DFT results

Experimentally, Ba2 Bi1 O6 Ta1 (R-3) has a band gap of 3.2 eV (film, 40 nm, optical absorption). Calculations on Al substituting for Bi in Ba2 Bi1 O6 Ta1 (C2/m) (1 in every 4 substituted) with r2SCAN yield a calculated maximum bandgap in the neighbourhood of the Fermi energy of 3.301 eV and a calculated energy gap between occupied and unoccupied states of 3.301 eV.
With HSE06, we obtain for the neutral Hᵢ defect in RbCdInCl₆ (P312, #149) (27-atom cell) a calculated maximum bandgap in the neighbourhood of the Fermi energy of 2.884 eV, a calculated energy gap between occupied and unoccupied states of 1.133 eV, a total spin magnetic moment of the cell of 1 Bohr magnetons and a highest spin moment of any atom of 0.341 Bohr magnetons.
Calculations on ordered Mg₀.₅Zn₁.₅SnO₄ (Imm2, #44) with r2SCAN+rVV10 yield a calculated maximum bandgap in the neighbourhood of the Fermi energy of 1.815 eV and a calculated energy gap between occupied and unoccupied states of 1.815 eV.
Calculations on the neutral v_Ca defect (site 1 of 2) in Ca₃AsP₂ (P-62m, #189) (36-atom cell) with r2SCAN+rVV10 yield a calculated maximum bandgap in the neighbourhood of the Fermi energy of 0.473 eV and a calculated energy gap between occupied and unoccupied states of 0.000 eV.
Calculations on Hf substituting for K in KNbO3 (Pm) (1 in 6) with HSE06 yield a calculated maximum bandgap in the neighbourhood of the Fermi energy of 3.357 eV and a calculated energy gap between occupied and unoccupied states of 0.000 eV.
With HSE06, we obtain for NaAg₂BiBr₆ (R3, #146) a calculated maximum bandgap in the neighbourhood of the Fermi energy of 3.615 eV and a calculated energy gap between occupied and unoccupied states of 3.615 eV.
With HSE06, we obtain for the Zr_Hf defect in ordered Hf₀.₅Ti₁.₅SiC₃ (P3m1, #156) (1 in 4) a calculated maximum bandgap in the neighbourhood of the Fermi energy of 1.456 eV and a calculated energy gap between occupied and unoccupied states of 1.456 eV.
Calculations on the neutral v_S defect (site 2 of 2) in Sn₃PS₄F₃ (R3, #146) (33-atom cell) with r2SCAN yield a calculated maximum bandgap in the neighbourhood of the Fermi energy of 2.333 eV and a calculated energy gap between occupied and unoccupied states of 2.333 eV.
Experimentally, MgGeO3 (Pbca) has an optical gap of 5.68 eV (polycrystal, 295 K, diffuse reflectance). Calculations on clinopyroxene MgGeO₃ (C2/c, #15) with r2SCANh yield a calculated maximum bandgap in the neighbourhood of the Fermi energy of 4.366 eV and a calculated energy gap between occupied and unoccupied states of 4.366 eV.
Calculations on Na substituting for Cd in CdIn2O4 (I41/amd) (1 in 4) with DD-r2SCANH yield a calculated maximum bandgap in the neighbourhood of the Fermi energy of 2.410 eV, a calculated energy gap between occupied and unoccupied states of 0.000 eV, a total spin magnetic moment of the cell of 1 Bohr magnetons and a highest spin moment of any atom of 0.166 Bohr magnetons.
Calculations on the Pb_P defect (next to 2 P) in HgP₂ (P4₃2₁2, #96) (1 in 32) with r2SCAN yield a calculated maximum bandgap in the neighbourhood of the Fermi energy of 0.379 eV and a calculated energy gap between occupied and unoccupied states of 0.000 eV.
When undoped BeS (F-43m) is measured, the band gap is 5.5 eV. Calculations on the Si_Be defect in zinc blende BeS (F-43m, #216) (1 in 27) with DSH yield a calculated maximum bandgap in the neighbourhood of the Fermi energy of 2.414 eV and a calculated energy gap between occupied and unoccupied states of 1.509 eV.